Task: estimate the r2SCANh result for Mg2HgAs2 (Ibca, No. 73).
Answer: net spin moment 0.0 μB per atom

Q: What does r²SCAN give for Li17Zr9N17 (R3m, No. 160)?
A: The shear modulus μ is 109 GPa and the Young's modulus of elasticity is 258 GPa.

Q: What does r²SCAN give for ordered Ni4Ga0.5Al0.5 (P63/mmc, No. 194) (remark: the magnetic order is undecided)?
A: The net spin moment is 0.3 μB per atom.

Task: estimate the r²SCAN result for Pd5Hg (Cm, No. 8).
Answer: shear modulus μ 43 GPa and Young's modulus of elasticity 120 GPa

Task: estimate the r²SCAN result for Sr3SnNb8O24 (P-1, No. 2).
Answer: shear modulus μ 58 GPa and Young's modulus of elasticity 147 GPa

Task: estimate the r²SCAN result for Mg9PdSi10P20 (P1, No. 1).
Answer: formation energy per atom -0.5 eV per atom

Task: estimate the DD-RSH-CAM with spin-orbit coupling result for LaSb3O6(PO4)2 (R-3m).
Answer: calculated smallest vertical gap relative to the band gap E_g, both from DD-RSH-CAM 0.00 eV

Task: estimate the r2SCAN+rVV10 result for Cd2Al4Cr3Te12(0 0 1) surface (C2/m, No. 12).
Answer: surface energy σ 0.1 J/m²

Q: What does HSE06 give for Rb3TaTe4 (I-43m, No. 217)?
A: The calculated E_g (direct) is 2.01 eV.

Task: estimate the r²SCAN result for orthorhombic perovskite NdScO3.
Answer: mean atomic volume 13 A^3/atom
Experiment gives it a volume of 12.91 Å³/atom (diffraction).

Task: estimate the SCAN result for CaBi2Mn3O11 (Pn-3, No. 201).
Answer: formation energy per atom -1.8 eV per atom

Q: What does r²SCAN give for Lu2MnCo5B2 (P4/mbm, No. 127)?
A: The formation energy per atom is -0.3 eV per atom.

Q: What does r²SCAN give for CuZn3Zr4N8(0 1 0) surface (Cm, No. 8)?
A: The surface energy σ is 1.5 J/m².

Task: estimate the HSE06 result for RaZrO3 (Pm-3m, No. 221).
Answer: calculated E_g (direct) 4.84 eV and calculated electronic band gap E_g with SOC included 4.65 eV

Q: What does r2SCAN+rVV10 give for LaOBr (P4/nmm)?
A: The bulk modulus is 59 GPa.

Task: estimate the r²SCAN result for Y2Hf7N10(5 1 -1) surface (C2/m, No. 12).
Answer: workfunction 2.3 eV